Simulation summary

With r²SCAN+SOC, we obtain for BaSrZn2SiSn (11-20) [#156] (film thickness 8.9 Å) a VBM depth below vacuum of 3.41 eV.

Calculations on CoIrMnGe [#216] with PET-OMat-S (machine-learned potential) yield a bulk modulus K of 186 GPa.

With BEEF-vdW, we obtain for the (11-20) surface of Zr3NbC2N2 [R-3m] (4.8 Å film) (remark: doubtful: it includes the strain energy of another functional's geometry) a surface energy σ of 3.06 J/m^2.

With rev-vdW-DF2, we obtain for a 2D sheet of chromium thiophosphate (CrPS4) [#12] (1 monolayer) a VBM depth below vacuum of 5.86 eV.

Calculations on α-FeMoO4 [C2/m] with DFT-PBEsol yield a formation energy from the elements of -1.71 eV atom⁻¹. When it is measured, the formation enthalpy is -1060 kJ/mol (298 K, Kubaschewski's thermochemical tables).

With rev-vdW-DF2, we obtain for a 2D sheet of BiSc2SbTe6 [#6] (2-layer slab) (remark: doubtful) a VBM depth below vacuum of 5.92 eV.

Calculations on Ru3Ti2Zr (110) [#123] (film thickness 4.4 Å) with GAM yield a density of electronic states g(E) within roughly 0.2 eV on either side of the Fermi level of 0.897 states/eV per atom.

Calculations on InPt2Ba [#166] with DFT-r2SCAN yield a formation energy from the elements of -0.79 eV atom⁻¹.

With DFT-HSE06, we obtain for a (010) slab of InCaBr3 (about 14 Å thick, with silver in place of the outermost indium) an electron affinity of 2.83 eV.

Calculations on NiRh5 (110) [#123] (film thickness 3.8 Å) with BEEF-vdW yield a WF of 5.37 eV.

Calculations on a (10-10) film of Zr3C2N (about 8 Å thick ({211} on the underlying cubic axes)) with DFT-PBEsol yield an a-axis lattice constant of 3.278 Å, a cell parameter along the b axis of 8.025 Å, an average nearest-neighbor distance of 2.170 Å and a geometric thickness (center to center of the outermost atoms) of 7.140 Å.

With DFT-PBEsol, we obtain for a substitutional Br impurity at the S site (4-fold site) in trivanadium tetrasulfide (V3S4) [#176] (with 6.25% bromine) a density of electronic states g(E) within roughly 0.4 eV on either side of the Fermi level of 0.549 states/eV per atom.

Calculations on a neutral native Ba interstitial in BiBaSe3 [#2] (30-site supercell) with RS-DDH yield a calculated max. energy gap near EF of 0.961 eV and a calculated gap between the highest occupied and lowest unoccupied levels of 0.961 eV. When undoped BiBaSe3 (orthorhombic BiBaSe3 type, P212121) is measured, the band gap is 0.9 eV (powder, 300 K, diffuse reflectance).

With DFT (LDA), we obtain for GaB3N2P2 [#8] a density of electronic states g(E) within roughly 0.4 eV on either side of the Fermi level of 0.101 states/eV per atom.

With DFT-HSE06, we obtain for a (001) film of Ba4PbAt4 (about 11 Å thick (on the ordered crystal's own axes), with Br for the outermost At) a calculated Eg of 0.93 eV.

With WC, we obtain for the (100) surface of Ag2TeI4 [I4/m] (8.0 Å film) a VBM depth below vacuum of 5.82 eV.